Calculated properties

r²SCAN run on NaLiGeTeO6 (space group R3) finished: average volume per atom = 11 Å³/atom
r²SCAN run on Ir4CuAuZn6 (space group C2/m, no. 12), C2/m order finished: average volume per atom = 14 Å³/atom
r²SCAN run on In3BAs4 (space group Amm2, no. 38) finished: average volume per atom = 25 Å³/atom
r²SCAN run on chalcopyrite AgGaSe2 finished: average volume per atom = 25 Å³/atom; vs measured: volume 24.42 Å³/atom (diffraction)
r²SCAN run on ordered Hg0.75Zn0.25Se (space group Amm2, no. 38), +1.5% biaxial strain in the (100) plane finished: average volume per atom = 28 Å³/atom
PET-OMat-S (machine-learned potential) run on Co2Pt3Cu2 (space group R3m, no. 160) finished: average volume per atom = 14 Å³/atom
PET-OMat-S (machine-learned potential) run on ordered Nb2MoSi1.5Ge0.5 (space group Cm, no. 8) finished: average volume per atom = 16 Å³/atom
r2SCAN+D3(BJ) run on C9H5N (space group P-1), at 1 GPa finished: average volume per atom = 10 Å³/atom; vs measured: C9H5N (P-1) at ambient pressure: volume 11.28 Å³/atom (120 K, diffraction)